Calculated properties

vdW-DF-cx gives zinc-blende GaAs (space group F4̄3m) (+2.4% strain applied along the [110] axis) a volume of 23.2 Å3/atom. In experiments on unstrained GaAs (F-43m), the volume is 22.59 Å³/atom (diffraction).
PBEsol predicts that diamond-cubic Ge (space group Fd3̄m) has a bulk modulus B0 of 67 GPa. In the lab, Ge (Fd-3m) shows a bulk modulus of 76.8 GPa.
PBEsol gives beta-cristobalite SiO₂ (space group I4̄2d) (+1% strain applied along the [001] axis) (remark: without LO-TO splitting) a highest Γ-point phonon frequency of 1110 1/cm. Measurements on unstrained SiO2 (P42/mnm) find a highest zone-centre phonon of 966.2 cm⁻¹ (Raman).
PET-OMat-S (machine-learned potential) predicts that B2 RuAl (space group Pm3̄m) has a volume of 13.6 Å3/atom. In experiments on RuAl (Pm-3m), the volume is 13.39 Å³/atom (diffraction).